{"compound": "tetragonal BiCaLa", "space_group": "I4/mmm", "method": "AM05", "remark": "doubtful: it includes the strain energy of another functional's geometry", "heat of formation [eV per atom]": -0.74}
{"compound": "cubic AlLu3N", "space_group": "Pm-3m", "method": "DFT (PBEsol)", "density of states within about 0.2 eV of the Fermi energy [states/eV per atom]": 0.370}
{"compound": "PbGeO2", "space_group": "Cm", "method": "rev-vdW-DF2", "average electron effective mass [mₑ]": 0.50}
{"compound": "SnO", "system": "sheet, +4% biaxial strain in its plane", "method": "DFT (PBEsol)", "remark": "without LO-TO splitting", "top zone-centre optical mode [1/cm]": 484}
{"compound": "rhombohedral Li2O6WZr", "space_group": "R3", "system": "(0001)-plane biaxial strain: -1.5%", "method": "vdW-DF-cx", "hole effective mass (harmonic mean over directions) [mₑ]": 1.998}
{"compound": "trigonal Ag2AlCo", "space_group": "P3m1", "system": "under 2.5 GPa pressure", "method": "LAK", "net spin moment [μB/atom]": 0.41}
{"compound": "fluorite-type CoSi2", "space_group": "Fm-3m", "method": "DFT-LDA", "bulk modulus B [GPa]": 198, "expt.": "CoSi2 (Fm-3m): bulk modulus = 158 GPa (298 K, 660 Å film on Si(100), from fitted C11 and C12, Brillouin scattering)"}
{"compound": "cubic CMn2Pt3", "space_group": "P4332", "method": "DFT (PBE)", "volume [Å³ per atom]": 13.4}
{"compound": "hexagonal CCaFKO3", "space_group": "P-6m2", "method": "GW (G0W0 from PBE)", "calculated electronic band gap [eV]": 6.88}
{"compound": "2H-GeSi", "system": "uniaxial strain ε = -4.5% along [11-20]", "method": "Tersoff (force field)", "volume [Å³ per atom]": 20.8}
{"compound": "zinc blende tin carbide", "space_group": "F-43m", "system": "under 4 GPa pressure", "method": "HSE06 hybrid DFT", "calculated electronic band gap [eV]": 1.65}
{"compound": "α-tin selenide", "space_group": "Pnma", "method": "rev-vdW-DF2", "hole effective mass (harmonic mean over directions) [mₑ]": 0.249, "expt.": "hole mass = 0.15 m_e (orthorhombic, density-of-states)"}
{"compound": "La2AuCoSb4", "space_group": "P-4m2", "system": "-1.5% biaxial strain in the (001) plane", "method": "DFT-LDA", "remark": "doubtful", "E_strain [meV per atom]": 3.721}
{"compound": "tetragonal Ag2LiNaSe2", "space_group": "P4mm", "method": "PET-OMat-S (machine-learned potential)", "lowest q = 0 optical phonon frequency ν_opt (minus sign if imaginary) [1/cm]": 47.73}
{"compound": "hexagonal Co6TaW", "space_group": "P-6m2", "method": "SevenNet-l3i5 (machine-learned potential)", "remark": "without LO-TO splitting", "top zone-centre optical mode [1/cm]": 287}
{"compound": "hexagonal S4SnV", "space_group": "P-6m2", "method": "PBE+D3(BJ)", "net spin moment [μB/atom]": 0.11}
{"compound": "cubic TiSiO4 (titanium orthosilicate)", "space_group": "F-43m", "method": "PW91", "calculated lowest direct bandgap [eV]": 4.408}
{"compound": "3R-WS2", "space_group": "R3m", "method": "PBE0", "calculated electronic band gap [eV]": 2.14, "expt.": "optical gap = 2.07 eV (3R)"}
{"compound": "orthorhombic InS2SbTe", "space_group": "Imm2", "system": "lattice fixed to that of SbGaS2Te", "method": "HSE06 hybrid DFT", "calculated electronic band gap [eV]": 0.44}
{"compound": "monoclinic LuTaO4 (lutetium tantalate)", "space_group": "Pc", "method": "DFT (PBEsol)", "calculated lowest direct bandgap [eV]": 3.666}
{"compound": "monoclinic GeSi3Ti4", "space_group": "P2/m", "method": "r2SCAN meta-GGA", "heat of formation [eV per atom]": -0.51}
{"compound": "ClKO3 phase II", "system": "lattice fixed to that of KO3Br", "method": "HSE06@PBE", "calculated lowest direct bandgap [eV]": 6.840, "expt.": "unstrained ClKO3 (P21/m): band gap = 8.0 eV (reflection and photoemission yield spectra)"}
{"compound": "orthorhombic Hf2IrNbO8", "space_group": "Cmm2", "system": "uniaxial strain ε = +2.4% along [100]", "method": "DFT-LDA", "hole effective mass (harmonic mean over directions) [mₑ]": 1.418, "E_strain [meV per atom]": 8.561, "uniaxial stress (tension positive) [GPa]": 10.04}
{"compound": "zinc blende indium phosphide", "space_group": "F-43m", "system": "(001)-plane biaxial strain: +0.5%", "method": "GFN1-xTB (tight binding)", "remark": "without LO-TO splitting", "top zone-centre optical mode [1/cm]": 331, "expt.": "unstrained InP (zinc blende, F-43m): highest zone-centre phonon = 305 cm⁻¹ (single crystal, 300 K, Raman scattering)"}